At the rigid-ion Morse (force field) level, rhombohedral strontium zirconium oxide SrZrO3 (space group R3m, rhombohedral) (remark: doubtful; without LO-TO splitting) shows a highest Γ-point phonon frequency of 872 cm^-1.
At the MACE-MPA-0+D3(BJ) (machine-learned potential) level, trigonal ordered Hf0.5Zr0.5S2 (space group P-3m1, trigonal) (under uniaxial strain of -4.5% in the [1-100] direction, other dimensions fixed) shows a ΔE vs. the undeformed cell of 23.03 meV/atom and a uniaxial stress (tension positive) of -7.702 GPa.
At the GGA-PBEsol level, tetragonal lanthanum ruthenium germanide LaRu2Ge2 (space group I4/mmm, tetragonal) (+1% isotropic strain within the (110) plane) shows a density of states N(E) averaged over approximately EF ± 0.2 eV of 0.474 states/eV per atom, a ΔE vs. the undeformed cell of 2.930 meV/atom and an average in-plane normal stress (+ tensile, − compressive) of 2.472 GPa.
According to GGA-PBE, cubic C (space group Fd-3m, cubic) (-1.5% isotropic strain within the (001) plane) has a mean atomic volume of 5.6 Å3/atom. In the lab, unstrained C (Fd-3m) shows a volume of 5.67 Å³/atom (293 K, diffraction).
According to HSEsol, rhombohedral ZnCd4Se4Te (space group R3m, rhombohedral) (-1% [0001] uniaxial strain) has a theoretical band-gap energy of 0.67 eV.
According to GGA-PBEsol, CoAl (space group R-3m) has a ΔHf of -0.25 eV per atom. In experiments on CoAl (B2, Pm-3m), the formation enthalpy is -108.4 kJ/mol.
According to GGA-PBE, BaSrHfSnO6 (space group F-43m) has a ΔHf of -2.81 eV per atom.
According to GGA-PBEsol, cubic Sc3BSn (space group Pm-3m, cubic) (-1% [111] uniaxial strain) has a cell parameter a of 4.591 Å, a D_calc of 4.536 g cm⁻³, an average nearest-neighbor distance of 2.483 Å, a minimum first-shell distance around B of 2.296 Å, a maximum first-shell bond length around boron of 2.296 Å and an average lateral strain of 0.216 %. Measurements on unstrained Sc3BSn (antiperovskite, Pm-3m) find a = 4.571 Å.
According to SevenNet-0+D3(BJ) (machine-learned potential), orthorhombic aluminum indium nitride Al2InN3 (space group Immm, orthorhombic) has a mean atomic volume of 9.8 Å3/atom.
At the PET-OMAD-S (machine-learned potential) level, hexagonal titanium tungsten nitride TiWN2 (space group P-6m2, hexagonal) shows a ΔHf of -1.05 eV per atom.
According to LAK, HfTiNb2N4 (space group P2/m) (-0.5% uniaxial strain along [001]) has a density of states N(E) averaged over approximately EF ± 0.2 eV of 0.391 states/eV per atom, a ΔE vs. the undeformed cell of 0.532 meV/atom and a uniaxial stress (tension positive) of -1.783 GPa.
According to r²SCAN, β-GaCo (-3% isotropic strain within the (001) plane) (remark: doubtful: differences from other cells or methods may come from unequal k-meshes, smearings or other settings) has a frequency of the lowest Γ-point optical mode (negative values denote imaginary frequencies) of 245.2 cm^-1.